The Te(Bi) defect in RbMgBi [P4/nmm, #129] (1 in 8) was studied in TM, where its substitution energy E_sub equals -0.37 eV.
Within DFT (PBEsol), the (100) surface of Pd8CuIn2 [C2/m] (13.3 Å film) is found to have a surface energy of 1.55 J/m2.
ordered ZrS0.2Se1.8 [Cm, #8] was studied in r2SCAN+D3(BJ), where its formation energy equals -1.61 eV per atom.
In the lab, undoped CdTe (sphalerite, F-43m) shows a band gap of 1.5 eV (at Γ). Within HSE06+SOC, the Sn(Te) defect in sphalerite-type CdTe (1 in 16) (remark: doubtful: the moment doesn't fit the electron count, so bands are partly filled on this k-mesh) is found to have a computed widest gap in the density of states around E_F of 0.322 eV, a total spin magnetic moment of the cell of 1.768 Bohr magnetons, a maximum local spin moment of 0.383 Bohr magnetons and a largest single-atom μ_orb (magnitude) of 0.198 Bohr magnetons.
In2GaN3 [P-3m1, #164] was studied in DFT (PBEsol), where its computed minimum direct band gap equals 0.630 eV.
Sc5InGaN7 [R3m, #160] was studied in HSE06 hybrid DFT (remark: doubtful: it includes the strain energy of another functional's geometry), where its formation energy equals -1.48 eV per atom.
The (010) surface of Sc2Pt2Ga3Al [Cm] (8.4 Å film) was studied in HSE06 hybrid DFT (remark: doubtful: it includes the strain energy of another functional's geometry), where its surface energy equals 1.68 J/m2.
Zn substituting for Cu in Cu2GeS3 [Imm2] (1 in 10) was studied in MACE-MPA-0 (machine-learned potential), where its substitution energy E_sub equals -0.45 eV.
ordered In0.6Ga0.4P0.2As0.8(0 1 0) surface [Cm, #8] (4.2 Å film) was studied in DFT (PBEsol), where its E_vac − E_CBM equals 3.65 eV.
HfTa2SiGe [Pmc2_1, #26] was studied in PET-MAD-S 1.6 (machine-learned potential), where its bulk modulus K equals 162 GPa.
The (010) surface of PtSeTe [P21/m] (3.9 Å film) was studied in r2SCAN meta-GGA, where its vacuum work function equals 4.32 eV.
The Zr(Ta) defect (next to 3 Mo and 11 Ta) in Ta6Mo [R-3m, #166] (1 in 24) was studied in DFT (PBEsol), where its substitution energy E_sub equals 0.43 eV.
Within PET-OMat-S (machine-learned potential), the Rb(i)[0] defect in RbNaPtF6 [P312, #149] (27-atom cell, from the pure elements) is found to have a defect formation enthalpy ΔH_f of -2.37 eV.
Within DFT (PBEsol), the (001) surface of Zr6Zn5In [Immm] (6.5 Å film) is found to have a vacuum work function of 3.75 eV.
Within DFT-LDA, the Si(In) defect (site 1 of 2) in In2GaAl3P6 [C2, #5] (1 in 6) is found to have a computed widest gap in the density of states around E_F of 1.283 eV and a computed ε(lowest unoccupied) − ε(highest occupied) of 0.000 eV.
Within r2SCAN+rVV10, GeBiTe3 [P2_1/m, #11] is found to have an average interlayer spacing of 10.28 Å.
BiSO3F(1 1 0) surface [P2_1/m, #11] (7.6 Å film) was studied in DFT-LDA, where its E_vac − E_CBM equals 3.33 eV.
In experiments on Ba2Ag2CoO2Se2 (I4/mmm), the ordered moment is 3.97 μB (for Co, 5 K, powder neutron diffraction). Within HSE06 hybrid DFT, Ba2Ag2CoO2Se2 [I4/mmm, #139] is found to have a maximum local spin moment of 2.696 Bohr magnetons.
TaSe2 [P-6m2, #187] was studied in r2SCAN+D3(BJ), where its electronic DOS in a window of about ±0.4 eV centered on the Fermi energy equals 0.625 states/eV per atom.
Zn substituting for In in U2Co2In [P4/mbm] (16.7% Zn) was studied in r2SCAN meta-GGA, where its electronic DOS in a window of about ±0.4 eV centered on the Fermi energy equals 1.796 states/eV per atom.
Pt2InS3 [P-3m1, #164] was studied in r2SCAN meta-GGA (remark: doubtful: two programs disagree under PBEsol), where its unit cell dimension c equals 5.195 Å.
Within OFR2, the Bi(Te) defect (site 2 of 3) in Hf2NbS3Te3 [P3m1, #156] (1 in 12) is found to have an electronic DOS in a window of about ±0.4 eV centered on the Fermi energy of 0.446 states/eV per atom.
Within r2SCAN meta-GGA, In3SbTe2(10-10) surface [P-3m1, #164] (11.2 Å film) is found to have a computed VBM–CBM gap of 0.00 eV.
ordered Ba0.5Sr0.5RuO3 [Imm2, #44] was studied in DFT (PBEsol), where its real refractive index (589 nm) equals 1.935 and its real refractive index (193 nm) equals 1.822.
The W(Ta) defect in TaZn3 [P4/mmm, #123] (1 in 8) was studied in MACE-MPA-0 (machine-learned potential), where its substitution energy E_sub equals 0.52 eV.
K4ZnSb2(10-10) surface [R-3m, #166] (5.1 Å film) was studied in DFT (PBEsol), where its ionization potential equals 1.97 eV.
Within optB88-vdW, Nb2V2B3 [C2/m, #12] is found to have an electronic DOS in a window of about ±0.4 eV centered on the Fermi energy of 0.487 states/eV per atom.
A neutral Sb vacancy in HfSbTe [C2/m] (30-atom cell) was studied in r2SCAN meta-GGA, where its mean radial displacement of the defect's first coordination shell (positive outward) equals -0.008 Å and its maximum atomic displacement in the host lattice equals 0.599 Å.
Within DFT (PBEsol), a neutral Y vacancy (next to 5 Se and 1 Si) in Y5SiSe4 [I4/m] (30-atom cell) is found to have an electronic DOS in a window of about ±0.4 eV centered on the Fermi energy of 0.316 states/eV per atom.
Sr2AuAl [R3m, #160] was studied in PET-MAD-S 1.6 (machine-learned potential), where its elastic stiffness coefficient c44 equals 15.79 GPa, its Hill-averaged Poisson ratio equals 0.290, its polycrystalline longitudinal sound velocity equals 3.407 km s⁻¹, its S-wave velocity of the polycrystalline material equals 1.853 km s⁻¹ and its Debye temperature from elastic constants equals 187.0 K.
The Ag(Zn) defect (site 2 of 2) in Mg4Zn3O7 [I4/mmm, #139] (6.67% Ag) was studied in HISS, where its computed ε(lowest unoccupied) − ε(highest occupied) equals 2.474 eV, its total spin magnetic moment of the cell equals 1 Bohr magnetons and its maximum local spin moment equals 0.569 Bohr magnetons.
A nanosheet of GaCl3 was studied in HSE06 hybrid DFT, where its average nearest-neighbor distance equals 2.373 Å, its thickness d from the bottommost to the topmost atom equals 2.707 Å, its unit-cell parameter a equals 6.091 Å and its avg. distance from Ga to its 6 NNs equals 2.373 Å.